Q: What does HSE06 give for LaNiO3 in #11 (remark: the magnetic order is undecided)?
A: The largest atomic moment is 0.89 μB and the magnetisation is 0.18 T.

Q: What does r2SCAN give for Ti2Co3Si in #194 (remark: the magnetic order is undecided)?
A: The largest atomic moment is 0.08 μB, the magnetisation is 0.02 T, the size of the spin polarisation at Fermi level is 8 % and the lead of parallel spins over the best other order is 0.0 meV per magnetic atom.

Q: What does r2SCAN give for FeCo2Ni2 in #65?
A: The largest atomic moment is 3.10 μB, the magnetisation is 1.72 T, the size of the spin polarisation at Fermi level is 50 % and the lead of parallel spins over the best other order is 46 meV per magnetic atom.

Task: estimate the r2SCAN result for Be11GeSe12 in #162 (remark: the magnetic order is undecided).
Answer: largest atomic moment 0.11 μB, magnetisation 0.02 T and size of the spin polarisation at Fermi level 12 %

Q: What does r2SCAN give for CoNiBeSi in #99?
A: The largest atomic moment is 0.71 μB, the magnetisation is 0.21 T, the size of the spin polarisation at Fermi level is 28 % and the lead of parallel spins over the best other order is 21 meV per magnetic atom.

Q: What does r2SCAN give for Na2CoN in #164?
A: The largest atomic moment is 1.37 μB, the magnetisation is 0.00 T and the lead of parallel spins over the best other order is -352 meV per magnetic atom.

Q: What does r2SCAN+rVV10 give for CoTe in #129?
A: The largest atomic moment is 1.57 μB, the magnetisation is 0.00 T, the size of the spin polarisation at Fermi level is 0.00 % and the lead of parallel spins over the best other order is -23.4 meV per magnetic atom.

Q: What does r2SCAN give for LuY9Co8Al6 in #6?
A: The largest atomic moment is 1.47 μB, the magnetisation is 0.00 T, the size of the spin polarisation at Fermi level is 2 % and the lead of parallel spins over the best other order is -56 meV per magnetic atom.

Task: estimate the r2SCAN result for KSr2Nb3Os8Sn5 in #123.
Answer: largest atomic moment 0.06 μB, magnetisation 0.01 T and size of the spin polarisation at Fermi level 63 %

Q: What does r2SCAN give for L10 CoNi in P4/mmm?
A: The largest atomic moment is 2.00 μB, the magnetisation is 1.41 T, the size of the spin polarisation at Fermi level is 57 % and the lead of parallel spins over the best other order is 121 meV per magnetic atom.
In the lab, CoNi (alloy, Fm-3m) shows an ordered moment of 1.8 μB (for Co, neutron diffuse scattering). In the lab, CoNi (Fm-3m) shows a saturation moment per atom of 1.2 μB (extrapolated to 0 K and infinite field, magnetic induction).

Task: estimate the r2SCAN result for CoNi8Cu6 in #87.
Answer: largest atomic moment 2.06 μB, magnetisation 0.47 T, size of the spin polarisation at Fermi level 66 % and lead of parallel spins over the best other order 24 meV per magnetic atom

Task: estimate the r2SCAN result for BiFeCl4 in Pban.
Answer: largest atomic moment 3.42 μB, magnetisation 0.00 T and lead of parallel spins over the best other order -2 meV per magnetic atom

Task: estimate the r2SCAN+U result for CaNdNiTaO6 in Pc (remark: 4f moments left out).
Answer: largest atomic moment 1.71 μB, magnetisation 0.00 T and lead of parallel spins over the best other order -6 meV per magnetic atom

Q: What does r2SCAN give for Ba8Ru4TaW3O24 in #221?
A: The largest atomic moment is 0.23 μB, the magnetisation is 0.02 T, the size of the spin polarisation at Fermi level is 96 % and the lead of parallel spins over the best other order is 16 meV per magnetic atom.

Task: estimate the r2SCAN result for MnGa3Nb11WO36 in #1 (remark: the magnetic order is undecided).
Answer: largest atomic moment 4.14 μB, magnetisation 0.09 T and lead of parallel spins over the best other order 0.0 meV per magnetic atom

Task: estimate the r2SCAN result for MgIr2O6 in #150.
Answer: largest atomic moment 0.53 μB, magnetisation 0.00 T, size of the spin polarisation at Fermi level 0.00 % and lead of parallel spins over the best other order -14 meV per magnetic atom

Q: What does r2SCAN give for Co5As in #123?
A: The largest atomic moment is 1.99 μB, the magnetisation is 1.24 T, the size of the spin polarisation at Fermi level is 59 % and the lead of parallel spins over the best other order is 5 meV per magnetic atom.

Task: estimate the r2SCAN+U+rVV10 result for maricite-type AgMnVO4.
Answer: largest atomic moment 4.13 μB, magnetisation 0.00 T and lead of parallel spins over the best other order -5 meV per magnetic atom

Q: What does r2SCAN+rVV10 give for Ruddlesden-Popper Ca3Ru2O7 (remark: the magnetic order is undecided)?
A: The largest atomic moment is 1.12 μB, the magnetisation is 0.32 T, the size of the spin polarisation at Fermi level is 100 % and the lead of parallel spins over the best other order is 0.0 meV per magnetic atom.
Experiment gives it an ordered moment of 1.73 μB (bilayered Ruddlesden-Popper n=2, field-induced ferromagnetic state, single crystal, for Ru, magnetisation).

Q: What does r2SCAN+U give for kotoite-type Ni3(BO3)2?
A: The largest atomic moment is 1.71 μB, the magnetisation is 0.00 T and the lead of parallel spins over the best other order is -5 meV per magnetic atom.

Q: What does r2SCAN give for Co5Pt6Si in #164 (remark: the magnetic order is undecided)?
A: The largest atomic moment is 2.26 μB, the magnetisation is 0.83 T, the size of the spin polarisation at Fermi level is 62 % and the lead of parallel spins over the best other order is 1 meV per magnetic atom.

Q: What does r2SCAN+U give for AlVO3 in #148 (remark: the magnetic order is undecided)?
A: The largest atomic moment is 1.49 μB and the magnetisation is 0.00 T.

Q: What does r2SCAN give for Cs5Ge3 in P1 (remark: the magnetic order is undecided)?
A: The largest atomic moment is 0.04 μB, the magnetisation is 0.01 T and the size of the spin polarisation at Fermi level is 14 %.

Task: estimate the r2SCAN+rVV10 result for GdIn13TeSe20 in #1 (remark: the magnetic order is undecided).
Answer: largest atomic moment 6.98 μB, magnetisation 0.09 T and lead of parallel spins over the best other order 0.0 meV per magnetic atom